Simulation summary

| crystal | symmetry | case | functional | remark | ionization energy [eV] | lab value |
|---|---|---|---|---|---|---|
| MgCdTe2 | P3m1 | (11-20) surface, 6.9 Å film | PBE+D4 | - | 5.6 | - |
| Ga2AlPAs2 | Imm2 | (010) surface, 5.9 Å film | PBEsol+D3 | - | 5.4 | - |
| SnGeO4 | Cmmm | (010) surface, 6.6 Å film | DFT (PBEsol) | - | 7.7 | - |
| SnPtSe4 | - | sheet | HSE06 hybrid DFT | - | 6.1 | - |
| Na2Bi2S3Te | Cm, No. 8 | (010) surface plane, slab thickness = 6.3 Å | DFT (PBE) | - | 4.6 | - |
| AgPS3 | C2/m | (010) surface, 10.1 Å film | RPBE | - | 5.1 | - |
| Mg5ZnO6 | Cmmm, No. 65 | (010) surface plane, slab thickness = 19.0 Å | PBEsol+D3(BJ) | - | 4.3 | - |
| tetragonal SrTiO3 | I4/mcm, No. 140 | (100) surface plane, slab thickness = 5.5 Å | DFT (PBE) | - | 5.5 | SrTiO3 (cubic perovskite, Pm-3m): ionisation energy 7.5 eV ((001) face, photoelectron spectroscopy) |
| LiNbO2 | P63/mmc, No. 194 | (11-20) surface plane, slab thickness = 7.2 Å | DFT (PBE) | - | 3.0 | - |
| GeSSe | P3m1, No. 156 | two-dimensional crystal, 4-layer stack | HSEsol | doubtful: the step to a band edge, which was taken from another method's bands, may not hold here | 5.6 | - |
| sinoite (Si2N2O) | - | (110) surface plane, slab thickness = 14.1 Å | DFT (PBEsol) | - | 6.8 | - |
| MgZn3O4 | Amm2, No. 38 | (010) surface plane, slab thickness = 7.9 Å | WC | - | 5.9 | - |
| alpha-cristobalite-like CO2 | - | (001) surface plane, slab thickness = 12.7 Å | DFT (PBE) | - | 9.2 | - |
| BiScInSbTe6 | - | two-dimensional crystal | r2SCAN meta-GGA | doubtful | 5.3 | - |
| Ga3AlP3As | Cm, No. 8 | (010) surface plane, slab thickness = 5.9 Å | DFT (PBEsol) | - | 5.4 | - |
| SnSiO4 | P-421m, No. 113 | (001) surface plane, slab thickness = 11.9 Å | r2SCAN+D3(BJ)-ATM | - | 5.4 | - |
| In2PAs | R3m, No. 160 | (11-20) surface plane, slab thickness = 4.2 Å | DFT-LDA | - | 5.3 | - |
| wurtzite InSb | P63mc, No. 186 | (11-20) surface plane, slab thickness = 11.4 Å | DFT (PBE) | - | 4.6 | InSb (F-43m): ionisation energy 4.77 eV (photothreshold) |
| Al2PAs | R3m, No. 160 | (11-20) surface plane, slab thickness = 7.9 Å | DFT-LDA | - | 5.7 | - |
| CsRbCl2 | P4/mmm, No. 123 | (110) surface plane, slab thickness = 13.5 Å | PBE+D3(BJ) | - | 5.7 | - |
| β-Ga2Se3 | Cc | (010) surface, 17.5 Å film | DFT (PBEsol) | - | 5.4 | - |
| SiTe2 | I-42d, No. 122 | (110) surface plane, slab thickness = 6.7 Å | PBE0@PBE | - | 5.9 | - |
| InAlPAs | R3m, No. 160 | (11-20) surface plane, slab thickness = 6.2 Å | DFT (PBE) | - | 5.3 | - |
| tetragonal LaVO4 | I41/amd, No. 141 | (110) surface plane, slab thickness = 10.5 Å | DFT (PBEsol) | - | 7.2 | - |